DFT results

* NpS (neptunium monosulfide) [Fm-3m, no. 225], (001)-plane biaxial strain: +1.6%: DFT-PBEsol total magnetic moment per atom 1.93 μB per atom
* Zr3Co4Ge2Si2 [Immm, no. 71]: DFT-HSE06 formation energy -0.62 eV per atom
* γ-titanium monoaluminide, +0.75% [110] uniaxial strain: EAM (force field) lowest optical-branch frequency at the BZ center (negative for an imaginary mode) 155.8 cm⁻¹
* bismuthinite (bismuth sulphide) [Pnma, no. 62], +3% (100) biaxial strain, out-of-plane dimension fixed: r2SCAN+rVV10 hole effective mass (harmonic mean over directions) 2.010 m₀
* C8H6Se2 [P21/c, no. 14], pressure: 1.5 GPa: HLE17 calculated direct band gap 2.523 eV
* A15 Ti3Ir [Pm-3n], +2% uniaxial strain along [001], other dimensions held: OFR2 DOS within ~0.2 eV of E_F 1.354 states/eV per atom
* TiMnIrPd [P42/mmc, no. 131]: r2SCAN+rVV10 V/N 14.5 Å^3/atom
* Pb5CdTe6 [P-3m1, no. 164], pressure: 2 GPa: DFT-PBEsol V/N 31.0 Å^3/atom
* Hf2FeIr3 [Cmmm, no. 65]: DFT-PBEsol bulk modulus B_0 232 GPa
* SrC6 [Pm-3m, no. 221]: PET-OMat-S (machine-learned potential) (remark: without LO-TO splitting) ω_max(Γ) 1483 cm⁻¹ [observed: SrC6 (P63/mmc): highest zone-centre phonon 1501 cm⁻¹ (polycrystal, Raman)]
* V2TeSe6 [P-31m]: r2SCAN+D3(BJ) V/N 22.7 Å^3/atom
* C40 CrSi2 [P6222], -0.75% biaxial strain in the (0001) plane: DFT-PBEsol V/N 11.5 Å^3/atom [observed: unstrained CrSi2 (P6422): volume 12.02 Å³/atom (diffraction)]
* Ca2SiSe4 [P21/m]: DFT-HSE06 V/N 25.7 Å^3/atom
* Ca3PbSe4 [P4/mmm, no. 123]: vdW-DF-cx lowest optical-branch frequency at the BZ center (negative for an imaginary mode) 41.80 cm⁻¹
* C14 TaCo2 [P63/mmc], +1% biaxial strain in the (0001) plane, other dimensions held: DFT-PBEsol DOS within ~0.4 eV of E_F 1.462 states/eV per atom, elastic strain energy 4.743 meV per atom, half-trace of the in-plane stress tensor (compression negative) 6.226 GPa
* Ga6AsSb5 [R3, no. 146]: PET-OMAD-S (machine-learned potential) elastic constant C44 23.76 GPa, Hill-averaged Poisson ratio 0.262, Vickers hardness H_V from an empirical formula 4.272 GPa, polycrystalline longitudinal elastic wave velocity v_l 3.972 km/s, isotropic aggregate V_S 2.256 km/s, Debye characteristic temperature from elastic data 247.6 K